| Formula | Space group | Case | experiment | Theory | Result |
|---|---|---|---|---|---|
| Hf₂Ti₂CN₃ | R3̄m | +4.5% uniaxial strain along [0001] | - | PBE | lattice parameter a 3.118 Å; unit-cell edge length c 31.81 Å; mass per unit volume 9.425 g/cm3; average nearest-neighbor distance ⟨dNN⟩ 2.219 Å; shortest Ti–X distance (X in the first shell) 2.169 Å; longest Ti–neighbour distance in the first coordination sphere 2.221 Å |
| ordered AlP₀.₅As₀.₅ | Cm | +1.6% biaxial strain in the (001) plane | - | PBE | lattice parameter a 6.993 Å; b-axis length 12.12 Å; unit-cell edge length c 6.846 Å; mass per unit volume 2.919 g/cm3; average nearest-neighbor distance ⟨dNN⟩ 2.423 Å; shortest P–X distance (X in the first shell) 2.398 Å |
| ordered PbSe₀.₆Te₀.₄ | C2/m | -1.6% biaxial strain in the (0001) plane | - | r2SCAN | lattice parameter a 7.621 Å; b-axis length 4.397 Å; unit-cell edge length c 18.71 Å; mass per unit volume 8.171 g/cm3; average nearest-neighbor distance ⟨dNN⟩ 3.129 Å; shortest Te–X distance (X in the first shell) 3.224 Å |
| TlBi₂ intermetallic | P6/mmm | - | a = 5.68, c = 3.37 Å (hexagonal AlB2-type, powder XRD) | PBEsol | lattice parameter a 5.591 Å; unit-cell edge length c 3.391 Å; mass per unit volume 11.26 g/cm3; average nearest-neighbor distance ⟨dNN⟩ 3.282 Å |
| Na₄RuIrO₆ (sodium ruthenium iridium oxide) | C2 | at 2 GPa | - | PBEsol | lattice parameter a 5.397 Å; b-axis length 9.342 Å; unit-cell edge length c 5.542 Å; mass per unit volume 6.060 g/cm3; average nearest-neighbor distance ⟨dNN⟩ 2.095 Å; shortest Ir–X distance (X in the first shell) 2.038 Å |
| CrPdOSe | Pm | +3% uniaxial strain along [100] | - | LDA | lattice parameter a 5.279 Å; b-axis length 3.020 Å; unit-cell edge length c 7.100 Å; mass per unit volume 7.671 g/cm3; average nearest-neighbor distance ⟨dNN⟩ 2.056 Å; shortest O–X distance (X in the first shell) 1.933 Å |
| ordered Cd₀.₇₅Hg₀.₂₅S₀.₇₅Se₀.₂₅ | P3m1 | - | - | PBE | lattice parameter a 4.257 Å; unit-cell edge length c 13.89 Å; mass per unit volume 5.433 g/cm3; average nearest-neighbor distance ⟨dNN⟩ 2.593 Å |
| Ti₂CrN₃ (titanium chromium nitride) | Immm | -1.6% biaxial strain in the (001) plane | - | PBEsol | lattice parameter a 2.910 Å; b-axis length 4.110 Å; unit-cell edge length c 8.885 Å; mass per unit volume 5.930 g/cm3; average nearest-neighbor distance ⟨dNN⟩ 2.048 Å; shortest Cr–X distance (X in the first shell) 2.055 Å |
| CdTeMoO₆ | P4̄2₁m | +1% biaxial strain in the (001) plane | unstrained CdTeMoO6 (tetragonal, P-421m): a = 5.286 Å, density 5.682 g/cm³ (X-ray density from lattice parameters) | PBE+D3(BJ) | lattice parameter a 5.351 Å; unit-cell edge length c 9.018 Å; mass per unit volume 5.556 g/cm3; average nearest-neighbor distance ⟨dNN⟩ 1.876 Å; shortest Mo–X distance (X in the first shell) 1.723 Å; longest Mo–neighbour distance in the first coordination sphere 1.873 Å |
| HfGe₂SiO₈ | Pm | +1.6% biaxial strain in the (001) plane | - | PBEsol | lattice parameter a 4.536 Å; b-axis length 2.966 Å; unit-cell edge length c 8.846 Å; mass per unit volume 6.696 g/cm3; average nearest-neighbor distance ⟨dNN⟩ 1.880 Å; shortest Hf–X distance (X in the first shell) 2.019 Å |
| ScNbMo2Fe2 | Imm2 | +1% uniaxial strain along [010] | - | PBEsol | lattice parameter a 5.037 Å; b-axis length 5.209 Å; unit-cell edge length c 6.835 Å; mass per unit volume 8.175 g/cm3; average nearest-neighbor distance ⟨dNN⟩ 2.609 Å; shortest Nb–X distance (X in the first shell) 2.863 Å |
| Ta2W3VC6 | Cm | -3% biaxial strain in the (010) plane | - | r2SCAN | lattice parameter a 5.721 Å; b-axis length 5.718 Å; unit-cell edge length c 7.567 Å; mass per unit volume 14.16 g/cm3; average nearest-neighbor distance ⟨dNN⟩ 2.163 Å; shortest V–X distance (X in the first shell) 2.131 Å |